DFT results

[DFT (PBEsol)] orthorhombic Ti-Nb-Co-Ni compound TiNbCo5Ni in Pmm2, No. 25, with the lattice vectors of TiNbCo5Al: average DOS within approximately ±0.2 eV of the Fermi level = 1.039 states/eV per atom, spin polarization around the Fermi energy = -48.08 %, highest spin moment of any atom = 1.057 μ_B
[rMS-RPBEl] Eu2NiCuAs2 in P-6m2: average DOS within approximately ±0.2 eV of the Fermi level = 2.179 states/eV per atom, spin polarization around the Fermi energy = 92.61 %, highest spin moment of any atom = 6.498 μ_B
[r2SCAN meta-GGA] Cr3CoAl4 in P4/mmm: average DOS within approximately ±0.2 eV of the Fermi level = 0.370 states/eV per atom, spin polarization around the Fermi energy = -47.26 %, highest spin moment of any atom = 2.926 μ_B
[HSE06 hybrid DFT] Co4Pt3Mn2 in C2/m: average DOS within approximately ±0.2 eV of the Fermi level = 0.305 states/eV per atom, spin polarization around the Fermi energy = -30.97 %, highest spin moment of any atom = 3.965 μ_B
[r2SCAN meta-GGA] cubic Cr-Pt compound Cr3Pt in Pm-3m, No. 221: average DOS within approximately ±0.2 eV of the Fermi level = 1.102 states/eV per atom, avg. Fermi velocity vF = 4.000 10⁵ m/s, G_VRH = 130.4 GPa, polycrystalline Young's modulus (Hill) = 339.5 GPa, elastic stiffness constant C11 = 387.1 GPa, elastic stiffness constant C12 = 233.0 GPa
[r2SCAN+D3(BJ)] orthorhombic Sc3SiS2 in Immm, No. 71, -1% biaxial strain parallel to (001): average DOS within approximately ±0.2 eV of the Fermi level = 0.286 states/eV per atom, E(ε) − E(0) = 2.429 meV/atom, avg. in-plane stress (+ = tension) = -2.156 GPa
[DFT-LDA] NbPt5Cu2 in I4/mmm (remark: doubtful: the average over energy may be far from the value at the Fermi level itself, and can even change the other way): average DOS within approximately ±0.2 eV of the Fermi level = 0.479 states/eV per atom
[HSE06 hybrid DFT] orthorhombic Hf3NbCN3 in Amm2, No. 38, -0.5% biaxial strain parallel to (001): average DOS within approximately ±0.2 eV of the Fermi level = 0.248 states/eV per atom, E(ε) − E(0) = 1.228 meV/atom, avg. in-plane stress (+ = tension) = -3.549 GPa
[PBEsol+SOC] B1 YS: average DOS within approximately ±0.2 eV of the Fermi level = 0.434 states/eV per atom, avg. Fermi velocity vF = 9.133 10⁵ m/s
[PBEsol+D3(BJ)] AgF2 in Immm: average DOS within approximately ±0.2 eV of the Fermi level = 0.599 states/eV per atom, avg. Fermi velocity vF = 1.929 10⁵ m/s
[TM] MoWGe4 in Cmmm, at 8 GPa: average DOS within approximately ±0.2 eV of the Fermi level = 0.190 states/eV per atom
[DFT (PBEsol)] Sn2GePb in P-6m2, +1.6% biaxial strain in the (10-10) plane, other dimensions held: average DOS within approximately ±0.2 eV of the Fermi level = 0.204 states/eV per atom, E(ε) − E(0) = 4.462 meV/atom, avg. in-plane stress (+ = tension) = 1.444 GPa
[DFT (PBEsol)] cubic indium telluride (In7Te) in Fm-3m, No. 225 (remark: doubtful: the k-mesh, or the interpolation on it, may be too coarse): average DOS within approximately ±0.2 eV of the Fermi level = 0.379 states/eV per atom
[optB88-vdW] SrCaAsN in Cmcm: average DOS within approximately ±0.2 eV of the Fermi level = 0.350 states/eV per atom
[OFR2] permingeatite (Cu3SbSe4), uniaxially strained by +2% along [001]: average DOS within approximately ±0.2 eV of the Fermi level = 0.328 states/eV per atom, E(ε) − E(0) = 0.950 meV/atom, uniaxial stress σ (positive in tension) = 0.814 GPa
[HISS] tetragonal Pt-Ni compound Pt5Ni2 in I4/mmm, No. 139, uniaxially strained by +1% along [110] (remark: doubtful: the cells may be in different spin or electronic states, so their differences needn't come from the stated change): average DOS within approximately ±0.2 eV of the Fermi level = 0.460 states/eV per atom, spin polarization around the Fermi energy = -49.40 %, highest spin moment of any atom = 1.018 μ_B
[AM05] Pd in Fm-3m, -1.5% biaxial strain in the (111) plane: average DOS within approximately ±0.2 eV of the Fermi level = 2.134 states/eV per atom, avg. Fermi velocity vF = 3.082 10⁵ m/s, E(ε) − E(0) = 6.486 meV/atom, avg. in-plane stress (+ = tension) = -5.197 GPa
[DFT (PBEsol)] hexagonal scandium cobalt gallium germanide (Sc3CoGa3Ge2) in P-62m, No. 189, uniaxially strained by -0.75% along [1-100]: average DOS within approximately ±0.2 eV of the Fermi level = 0.303 states/eV per atom, E(ε) − E(0) = 0.468 meV/atom, uniaxial stress σ (positive in tension) = -1.250 GPa
[MS-PBEl] MnB2 in P6/mmm, on the lattice of NbB2: average DOS within approximately ±0.2 eV of the Fermi level = 0.473 states/eV per atom, avg. Fermi velocity vF = 3.468 10⁵ m/s, spin polarization around the Fermi energy = 53.56 %, highest spin moment of any atom = 3.339 μ_B [experimental value: unstrained MnB2 (P6/mmm): ordered moment 2.6 μB (powder, for Mn, neutron diffraction)]
[r2SCAN meta-GGA] orthorhombic Ti-V-Sn compound Ti2VSn in Cmcm, No. 63, with the lattice vectors of Ti2NbSn: average DOS within approximately ±0.2 eV of the Fermi level = 1.013 states/eV per atom
[SCAN] Nb2VSi2 in P4/mbm: average DOS within approximately ±0.2 eV of the Fermi level = 0.649 states/eV per atom
[revTPSS] MgY2Ni4Si3 in P-4m2, +0.5% biaxial strain in the (110) plane: average DOS within approximately ±0.2 eV of the Fermi level = 0.664 states/eV per atom
[WC] tetragonal gold selenide (AuSe) in I4/m, No. 87: average DOS within approximately ±0.2 eV of the Fermi level = 0.288 states/eV per atom
[r2SCAN meta-GGA] orthorhombic Fe-Co-Ni compound FeCoNi in Amm2, No. 38, with the lattice vectors of FePtNi: average DOS within approximately ±0.2 eV of the Fermi level = 0.742 states/eV per atom, spin polarization around the Fermi energy = -63.04 %, highest spin moment of any atom = 3.128 μ_B
[MS1] rhombohedral gold tin antimonide (Au2SnSb2) in R-3m, No. 166: average DOS within approximately ±0.2 eV of the Fermi level = 0.470 states/eV per atom
[r2SCAN+rVV10] FeV2TeS5 in Cm: average DOS within approximately ±0.2 eV of the Fermi level = 0.265 states/eV per atom, highest spin moment of any atom = 2.674 μ_B
[r2SCAN meta-GGA] Hf3Mo2C2N3 in R3m, at 7.5 GPa: average DOS within approximately ±0.2 eV of the Fermi level = 0.358 states/eV per atom
[DFT-LDA] rhombohedral Co-Ag compound CoAg in R-3m, No. 166, pressure: 2 GPa: average DOS within approximately ±0.2 eV of the Fermi level = 1.218 states/eV per atom, avg. Fermi velocity vF = 3.063 10⁵ m/s, spin polarization around the Fermi energy = -74.87 %, highest spin moment of any atom = 1.692 μ_B, E_MCA (positive: easy axis, negative: easy plane) = -0.105 meV/atom, volumetric magnetocrystalline anisotropy Kmc (positive for easy axis, negative for easy plane) = -1.243 MJ/m³
[HSE06 hybrid DFT] cubic palladium selenide (PdSe) in Fm-3m, No. 225: average DOS within approximately ±0.2 eV of the Fermi level = 0.467 states/eV per atom, avg. Fermi velocity vF = 11.08 10⁵ m/s
[HSE12s] Sc3As2Se in P-3m1: average DOS within approximately ±0.2 eV of the Fermi level = 0.237 states/eV per atom
[HSE06 hybrid DFT] Pd2NiSi4 in C2/m, +1.6% uniaxial strain along [100], other dimensions held: average DOS within approximately ±0.2 eV of the Fermi level = 0.269 states/eV per atom, E(ε) − E(0) = 2.427 meV/atom, uniaxial stress σ (positive in tension) = 3.124 GPa
[HSE06 hybrid DFT] orthorhombic Ni-Au-Sn compound Ni2AuSn in Amm2, No. 38: average DOS within approximately ±0.2 eV of the Fermi level = 0.344 states/eV per atom